1. cubic ZrCo<sub>2</sub>Al(110) (Fm-3m), 6.4 Å thick layer: DFT (PBEsol) (remark: doubtful) density of states within about 0.2 eV of the Fermi energy 0.713 states/eV per atom
2. orthorhombic Sr<sub>3</sub>SiO(001) (Pnma), 10.6 Å thick layer: DFT (PBEsol) ionisation energy 1.88 eV
3. cubic Cu<sub>7</sub>Ge (Fm-3m), neutral copper vacancy (V<sub>Cu</sub>) (next to 12 Cu), 32-atom supercell, Ge-rich conditions: DFT (PBEsol) formation energy E<sub>f</sub> 0.98 eV
4. hexagonal KZnP (P6<sub>3</sub>/mmc), selenium atom occupying a phosphorus lattice site (Se<sub>P</sub>), 1 in every 8 substituted: r2SCAN meta-GGA (remark: doubtful) cell spin magnetic moment 0.444 μB, highest spin moment of any atom 0.026 μB
5. monoclinic BeTlBr<sub>3</sub>(001) (C2/m), 5.4 Å thick layer: HISS+SOC computed minimum direct band gap 4.874 eV
6. hexagonal LaPtCu<sub>4</sub> (P-6m2), cobalt atom occupying a platinum lattice site (Co<sub>Pt</sub>), 1 in every 6 substituted: SevenNet-l3i5 (machine-learned potential) substitution energy E<sub>sub</sub> 1.41 eV
7. ε-FeSi (P2<sub>1</sub>3), iridium atom occupying a silicon lattice site (Ir<sub>Si</sub>), 25% Ir doping: HLE17 (remark: doubtful: the moment doesn't fit the electron count, so bands are partly filled on this k-mesh) cell spin magnetic moment 9.344 μB, highest spin moment of any atom 2.425 μB
8. rhombohedral La<sub>4</sub>Ti<sub>3</sub>O<sub>12</sub> (R-3): r²SCAN-L computed largest energy gap near the Fermi level 3.144 eV, computed HOMO-LUMO energy gap ΔE<sub>HL</sub> 3.144 eV; vs experiment: band gap 3.95 eV (powder, diffuse reflectance onset)
9. tetragonal LaZr<sub>2</sub>Ir<sub>2</sub>(100) (I4/mmm), 9.0 Å thick layer: HSE06 hybrid DFT density of states within about 0.2 eV of the Fermi energy 1.025 states/eV per atom
10. monoclinic Sr<sub>2</sub>Ag<sub>2</sub>In (C2/c): r2SCAN meta-GGA density of states within about 0.2 eV of the Fermi energy 0.587 states/eV per atom
11. L21 TiCo<sub>2</sub>Al, tantalum atom occupying a cobalt lattice site (Ta<sub>Co</sub>), 6.25% Ta doping: r2SCAN meta-GGA (remark: doubtful) density of states within about 0.4 eV of the Fermi energy 0.353 states/eV per atom, spin polarization around the Fermi energy 56.91 %, cell spin magnetic moment 10 μB, highest spin moment of any atom 1.084 μB
12. hexagonal CoCu<sub>2</sub>(11-20) (P-6m2), 7.4 Å thick layer: r2SCAN meta-GGA (remark: doubtful) spin polarization around the Fermi energy -26.43 %
13. orthorhombic ordered Si<sub>0.5</sub>Ge<sub>0.5</sub>(100) (Fmmm), 13.7 Å layer with hydrogen surface passivation: r2SCAN meta-GGA ionisation energy 4.52 eV
14. double perovskite La<sub>2</sub>NiPtO<sub>6</sub>, neutral lanthanum vacancy (V<sub>La</sub>), supercell of 40 atoms: HSE06 hybrid DFT computed largest energy gap near the Fermi level 1.905 eV, computed HOMO-LUMO energy gap ΔE<sub>HL</sub> 0.486 eV, cell spin magnetic moment 5 μB, highest spin moment of any atom 1.681 μB
15. B2 VRu (Pm-3m), Sr substituting for V, 1 in 16: r²SCAN+SOC density of states within about 0.4 eV of the Fermi energy 1.286 states/eV per atom
16. rhombohedral Ti<sub>4</sub>CrN<sub>5</sub> (R-3m), neutral titanium vacancy (V<sub>Ti</sub>) (site 1 of 2), supercell of 40 atoms: HSEsol cell spin magnetic moment 8.33 μB, highest spin moment of any atom 2.393 μB
17. tetragonal CuBO<sub>2</sub>(110) (I-42d), 6.1 Å thick layer: HISS ionisation energy 6.72 eV
18. ScCu6Si2 (P4/mmm), neutral O interstitial, 36-atom cell: r2SCAN meta-GGA largest host-atom relaxation distance 0.167 Å
19. Hf3TiAs4 (P3m1), (11-20) surface, 5.6 Å film: SOGGA computed energy gap 0.00 eV
20. YInI6 (C2), sheet, 3 layers: r²SCAN+D3(BJ) energy of cleavage 0.18 J/m²
21. Ta2Sn3Se10 (P-1): HSE06+D3(BJ) density of states within about 0.4 eV of the Fermi energy 0.178 states/eV per atom
22. Y5Ge3 (P63/mcm), Au substituting for Ge, 1 in 12: PET-OMat-S (machine-learned potential) substitution energy E<sub>sub</sub> 0.64 eV
23. K3YB2O6 (Pnnm): HSE06 hybrid DFT lattice parameter along the a axis 6.866 Å, lattice parameter b 9.339 Å, c-axis lattice parameter 5.525 Å
24. trigonal CsSrBiBr<sub>6</sub> (P312), neutral bismuth-on-bromine antisite defect (Bi<sub>Br</sub>), supercell of 27 atoms: DD-r²SCANH computed largest energy gap near the Fermi level 3.563 eV, computed HOMO-LUMO energy gap ΔE<sub>HL</sub> 3.563 eV, cell spin magnetic moment 2 μB, highest spin moment of any atom 1.030 μB